compound & symmetry & case & measured & theory & remark & result \\
\hline
Ag$_{6}$InAl & R$\bar{3}$, No. 148 & neutral In on the Al site (InAl), 32-atom cell & - & r2SCAN+SOC & - & density of states within about 0.4 eV of the Fermi level 0.261 states/eV per atom \\
NdP5 & P21/m & (001) surface, 5.2 Å film & - & PBEsol+SOC & doubtful: the result may owe much to the strain of another method's geometry & density of states within about 0.2 eV of the Fermi level 0.585 states/eV per atom \\
PbTe3 & P4/nmm & (100) surface, 8.9 Å film & - & DFT-PBEsol & doubtful: the reference from which the result counts may be unsound & surface energy 0.30 J/m2 \\
ErFe2B2 & I4/mmm & (100) surface, 3.6 Å film & - & TM & doubtful: it includes the strain energy of another functional's geometry & surface energy 2.40 J/m2 \\
K2CdGeSe4 & I-4 & (100) surface, 7.5 Å film & - & DFT-r2SCAN & - & electron affinity 3.71 eV \\
ScS & P6$_{3}$/mmc, No. 194 & - & ScS (Fm-3m): band gap = 0 eV (metallic, no gap) & DFT-PBEsol & - & calculated band gap 0.00 eV \\
PtZn3 & Pmmn & Co substituting for Pt, 1 in 8 & - & DFT-HSE06 & - & density of states within about 0.4 eV of the Fermi level 0.238 states/eV per atom \\
Ir$_{3}$Co$_{11}$ & P$\bar{6}$m2, No. 187 & - & - & DFT-PBEsol & - & formation energy 0.07 eV/atom \\